| Compound | Space group | System | Method | Remark | Result | lab value |
|---|---|---|---|---|---|---|
| Hg₂Zn₂Cd₂S₃Se₃ | P1 | P1-type order, 50% pairs of dissimilar atoms | r2SCAN | - | computed band-gap energy 0.62 eV | - |
| GaCs₆BAs₄ | C2 | - | vdW-DF-C09 | - | conduction-band effective mass 0.32 m0 | - |
| K₂N₂Cl | C2/m | - | SCAN | doubtful: it includes the strain energy of another functional's geometry | ΔE_f -1.01 eV per atom | - |
| Cu6Sn2BiSb | P-6m2 | - | PET-OMAD-S (machine-learned potential) | - | single-crystal elastic constant C11 78.32 GPa; single-crystal elastic constant C12 128.9 GPa; single-crystal elastic constant C13 64.01 GPa; single-crystal elastic constant C33 125.8 GPa; single-crystal elastic constant C44 -3.10 GPa | - |
| CdCr2SnO6 | R3 | - | HSE06 | - | ΔE_f -1.85 eV per atom | - |
| beta-W-type InNb₃ | - | +2% (001) biaxial strain | HSE06 | - | volume 18.7 A^3/atom | unstrained InNb3 (Pm-3n): volume = 18.64 Å³/atom (diffraction) |
| GaMn₄Sr₂Si₃ | Amm2 | - | HSE06 | - | N(E) within ~0.2 eV of E_F 0.292 states/eV per atom; near-E_F spin polarization 21.31 %; largest local magnetic moment (spin contribution) 3.759 μ_B | - |
| Cu₄Nb | I4/m | - | PBEsol | - | N(E) within ~0.2 eV of E_F 0.655 states/eV per atom; single-crystal elastic constant C11 235.5 GPa; single-crystal elastic constant C12 161.0 GPa; single-crystal elastic constant C13 142.3 GPa; single-crystal elastic constant C33 243.1 GPa; single-crystal elastic constant C44 49.13 GPa | - |